DFT results

[r2SCAN] NbSi3C2Ge2 (Cmm2): mass density = 4.618 g/cm^3, mean nearest-neighbor separation = 2.044 Å, a-axis length = 6.217 Å, lattice parameter b = 7.383 Å, unit-cell parameter c = 5.428 Å, average nearest-neighbor distance at the 4-coordinate Nb site = 2.356 Å
[r2SCAN] Mn₂Co₄HgGe (R-3m) (remark: doubtful: it includes the strain energy of another functional's geometry): formation energy from the elements = 0.02 eV per atom
[GFN1-xTB (tight binding)] ordered TiS₁.₅Se₀.₅ (P3m1) (remark: doubtful: it relaxed to a cell whose proportions differ from the given one's by over 8%): atomic volume = 17.8 A^3/atom
[GW (G₀W₀@PBE)] CsCl-type LiF, at p = 6 GPa: calculated band gap Eg = 12.54 eV; vs lab value: LiF (rock-salt, Fm-3m) at ambient pressure: band gap 14.0 eV (approximate)
[AM05] ordered W₀.₇₅Mo₀.₂₅O₃ (P4), (100) plane strained biaxially by -3.6% (remark: doubtful): hole effective mass mh* harmonically averaged over directions = 1.788 m0
[PBEsol] SiO₂ (P6₄22), (0001) plane strained biaxially by +3% (remark: doubtful): hole effective mass mh* harmonically averaged over directions = 2.511 m0
[PBE] α-Li₂O, at p = 3 GPa: atomic volume = 8.2 A^3/atom; vs lab value: Li2O (Fm-3m) at ambient pressure: volume 8.18 Å³/atom (diffraction)
[vdW-DF] ZrCo2 (Fd-3m): electronic density of states near the Fermi level (within about 0.2 eV) = 1.205 states/eV per atom
[PBEsol] Li8SnO6 (R-3), -1% biaxial strain in the (10-10) plane: unit-cell parameter c = 15.12 Å, mass density = 3.464 g/cm^3, mean nearest-neighbor separation = 1.913 Å, shortest O–neighbor distance in the first coordination shell = 1.857 Å, maximum first-shell bond length around oxygen = 2.120 Å, εzz (z normal to the (10-10) plane) = 0.668 %; vs lab value: unstrained Li8SnO6 (R-3): a = 5.461, c = 15.278 Å (neutron diffraction)
[LDA] NiPS₃ (C2/m), +3.6% uniaxial deformation along [010] (remark: not the ground state): magnetization M = 0.00 μB/atom
[HSE06@PBE] Mg₃SeTe₂ (Imm2), (010) plane strained biaxially by +2.25%: calculated min. direct gap = 2.891 eV
[PBE] Chevrel-phase Mo₆InSe₈, (0001) plane strained biaxially by +2%: electronic density of states near the Fermi level (within about 0.4 eV) = 0.566 states/eV per atom
[PBEsol] KBaPbNbO₆ (F-43m): Poisson's ratio (Voigt–Reuss–Hill average) = 0.263, longitudinal sound velocity vl (polycrystalline) = 6.155 km/s, S-wave velocity of the polycrystalline material = 3.491 km/s, elastic-constant Debye temperature TD = 477.7 K
[PBE] Mn₃Ni₃Sn₂ (Pm): electronic density of states near the Fermi level (within about 0.2 eV) = 0.733 states/eV per atom, near-EF spin polarization = -3.34 %, maximum spin magnetic moment on a single atom = 3.316 Bohr magnetons
[WC] AlN (F-43m), +1% biaxial strain in the (111) plane: hole effective mass mh* harmonically averaged over directions = 0.637 m0
[mBJ] perovskite CdSnO₃: calculated min. direct gap = 2.774 eV; vs lab value: band gap 3.0 eV (powder)